Computed values

La2Se3 (lanthanum sesquiselenide) (C2/c, no. 15) | PET-MAD-S 1.6 (machine-learned potential) | average κL at room temperature: 1.842 W m⁻¹ K⁻¹ | orientation-averaged phonon thermal conductivity at room temperature for isotopically pure material: 1.855 W m⁻¹ K⁻¹
In3AlAs2Bi2 (P3m1), on the lattice of In3AlAs2Sb2 | HSE12+SOC | calculated E_gap: 0.0 eV
ScInY2N4 (C2/m) | PBEsol | transverse wave speed cT in a polycrystalline solid: 4.166 km/s | ΘD (elastic): 584.5 K
Ti5Te (Cmmm, no. 65) | LDA (remark: doubtful: it includes the strain energy of another functional's geometry) | formation energy: -0.2 eV per atom
wurtzite beryllium sulphide (P6_3mc, no. 186), biaxial ε∥ = -0.75%, (11-20) plane | r2SCAN | a-axis length: 3.421 Å | unit-cell edge length c: 5.624 Å | theoretical density: 2.380 g/cm³ | mean distance to the closest neighbouring atom: 2.098 Å | minimum distance from Be to its nearest neighbors: 2.098 Å | longest Be–neighbour distance in the first coordination sphere: 2.106 Å [experiment: unstrained BeS (cubic, F-43m): density = 2.36 g/cm³ (298 K)]
MgZn3S2Se2 (Cmm2, no. 35) | HSE06 | calculated smallest valence-to-conduction band gap at the same k-point: 2.938 eV
NbAs (niobium arsenide) (I4_1md, no. 109) | vdW-DF3-opt2 (remark: without LO-TO splitting) | ω_max(Γ): 266 cm⁻¹ [experiment: highest zone-centre phonon = 275 cm⁻¹ (body-centred tetragonal, non-centrosymmetric (C4v), single crystal, 300 K, Raman spectroscopy)]
NdInOSe2 (P4/nmm, no. 129), under 3 GPa pressure | r2SCAN | net magnetization: 0.6 Bohr magnetons per atom
AgZrZn2 (P4/mmm, no. 123) | PBEsol | D(E) averaged from about 0.2 eV below to about 0.2 eV above EF: 0.546 states/eV per atom | mean Fermi velocity ⟨vF⟩: 5.830 10⁵ m/s | isotropic shear modulus μ (Hill approximation): 37.27 GPa | Young's modulus (Voigt–Reuss–Hill average): 100.9 GPa | elastic modulus C11: 133.4 GPa | elastic modulus C12: 105.8 GPa
MgLaY (I4mm, no. 107), [110], [001] shear strain component = +2.25% | rVV10 | D(E) averaged from about 0.4 eV below to about 0.4 eV above EF: 1.243 states/eV per atom
hexagonal GST-147, uniaxial [1-100] strain of +0.8% | rVV10 | lowest optical phonon frequency at Γ (imaginary shown as negative): -26.45 cm⁻¹
RbLuO2 (P6_3/mmc, no. 194) | TASK | conduction-band effective mass: 0.60 m₀
TaSi4C5 (P3m1, no. 156) | GFN1-xTB (tight binding) | lowest optical phonon frequency at Γ (imaginary shown as negative): 51.98 cm⁻¹
Al2PSb (P3m1), +3% biaxial strain in the (0001) plane | HSE06 | cell volume per atom: 26 Å3/atom
stannite Cu2ZnSiS4 (I-42m) | r2SCAN+SOC | cell volume per atom: 18 Å3/atom [experiment: Cu2ZnSiS4 (Pmn21): volume = 18.26 Å³/atom (296 K, diffraction)]
MoSnS2Te2 (C2, no. 5) | HSE06 | calculated smallest valence-to-conduction band gap at the same k-point: 1.338 eV | mh* (harmonic average over directions): 0.399 m₀
BaSr3Mg2AsP3 (Cm, no. 8) | r2SCAN | cell volume per atom: 28 Å3/atom
CuGaZn (P4/nmm, no. 129) | PET-MAD-S 1.6 (machine-learned potential) | cell volume per atom: 16 Å3/atom
SrMg2InGe (I4mm, no. 107) | PBEsol | elastic modulus C33: 90.19 GPa | elastic modulus C44: 37.77 GPa | intraband plasma frequency ωp (isotropic average): 4.152 eV | ħω_p,ab: 4.660 eV | free-carrier plasma energy in the c direction: 2.878 eV | direction-averaged resistivity scaling figure of merit (ρ0λ): 22.87 10⁻¹⁶ Ω m²
vacancy-ordered double perovskite rubidium hexachloroplatinate(IV) | r2SCAN | lowest optical phonon frequency at Γ (imaginary shown as negative): 52.23 cm⁻¹
In2PAs (C2/m) | PBEsol | formation energy: -0.1 eV per atom
KPd2P2 (I4/mmm, no. 139) | PET-MAD-S 1.6 (machine-learned potential) | formation energy: -0.5 eV per atom
NaLaHfSnO6 (R3, no. 146) | PBEsol (remark: doubtful) | unit-cell edge length c: 13.93 Å
AlSiS (R-3m, no. 166) | rVV10 (remark: without LO-TO splitting) | ω_max(Γ): 505 cm⁻¹